Computed values

Within DFT-PBEsol, lutetium replacing strontium (Lu_Sr) (10-fold site) in Sr₃V₂O₈ in R-3m (substituted fraction x = 1/6) is found to have a theoretical largest eigenvalue gap in the neighborhood of the Fermi level of 3.375 eV and a theoretical HOMO-LUMO gap of 0.000 eV. Experiment gives undoped Sr3V2O8 (R-3m) a band gap of 3.45 eV (powder, 295 K, UV-visible diffuse reflectance).

Within DFT (r2SCAN), zirconium replacing hafnium (ZrHf) in Hf₂Si in I4/mcm (substituted fraction x = 1/16) is found to have a N(E) within ~0.4 eV of EF of 0.403 states/eV per atom.

A sheet of HfTiS2Se2 in Pm (1 layer) was studied in HSE06+D3, where its E_vac − E_CBM equals 5.18 eV.

The (001) surface of Zr₈Au in I4/mmm (film 4.2 angstroms in thickness) was studied in HSEsol (remark: doubtful), where its N(E) within ~0.2 eV of EF equals 0.562 states/eV per atom.